AgCu2SbS4 in I-42m by PET-MAD-S 1.6 (machine-learned potential) -> V/N 21 A^3/atom
CdZn3Mg4Se8 in C2 by PBEsol -> V/N 25 A^3/atom
AlNi12Si3 in P4/mmm by PET-OMat-S (machine-learned potential) -> V/N 11 A^3/atom
RuW6Ta in P4/mmm by r2SCAN -> V/N 16 A^3/atom
nickel(II) titanate in R32, biaxial ε∥ = -1.5%, (0001) plane by PBEsol (remark: not the ground state) -> V/N 10 A^3/atom; vs lab value: unstrained NiTiO3 (R-3): volume 10.08 Å³/atom (diffraction)
In4SbSe3 in I4/mmm, biaxial ε∥ = -0.5%, (001) plane by PBEsol -> V/N 25 A^3/atom
In3CuSr in I4mm by HSEsol -> V/N 24 A^3/atom
Ga2In4Te3Se3 in P3m1, pressure: 8 GPa by rev-vdW-DF2 -> V/N 26 A^3/atom
Pb2Se3 in R-3c, biaxial ε∥ = -1%, (0001) plane by GFN1-xTB (tight binding) -> V/N 27 A^3/atom
Cu2YbLiP2 in P-3m1 by r2SCAN -> V/N 15 A^3/atom
Ir2Ni in C2/m by SevenNet-0 (machine-learned potential) -> V/N 13 A^3/atom
Pt2Nb2S7Te in Pm by HSE06+D3(BJ) -> V/N 19 A^3/atom
SnGeSi8 in Imm2 by GFN1-xTB (tight binding) -> V/N 23 A^3/atom
C3H9ClGe in P21/m, at 4 GPa by HSE06+D3 -> V/N 9 A^3/atom
barium dititanate in Pnma, biaxial ε∥ = -0.75%, (100) plane by rigid-ion Morse (force field) -> V/N 14 A^3/atom; vs lab value: unstrained BaTi2O5 (C2): volume 12.70 Å³/atom (293 K, diffraction)
scandium niobate in I4_1/a by r2SCAN -> V/N 11 A^3/atom
IAtCl2 in P-1 by PET-MAD-S 1.6+D3(BJ) (machine-learned potential) -> V/N 35 A^3/atom
Nb5Ti4 in P-3m1 by r2SCAN+SOC -> V/N 17 A^3/atom
C6H4ClNO2 in P1, pressure: 6 GPa by rVV10 -> V/N 9 A^3/atom; vs lab value: C6H4ClNO2 (P1) at ambient pressure: volume 11.08 Å³/atom (90 K, diffraction)
Ag3Ta5 in C2/m, biaxial ε∥ = +1.6%, (010) plane by PBEsol -> V/N 18 A^3/atom
Ir3B2 in Imma, ε_[001] = -1.5%, uniaxial by PBEsol -> V/N 12 A^3/atom
Sn2TaZrS8 in P2/m, biaxial ε∥ = +1.2%, (100) plane by SCAN+rVV10 -> V/N 23 A^3/atom
C4Cl4S3 in P-1, biaxial ε∥ = -0.75%, (001) plane by r2SCAN+rVV10 -> V/N 20 A^3/atom; vs lab value: unstrained C4Cl4S3 (P-1): volume 21.18 Å³/atom (180 K, diffraction)
Pd8SbP2 in C2/m, biaxial ε∥ = +1.5%, (100) plane by r2SCAN -> V/N 16 A^3/atom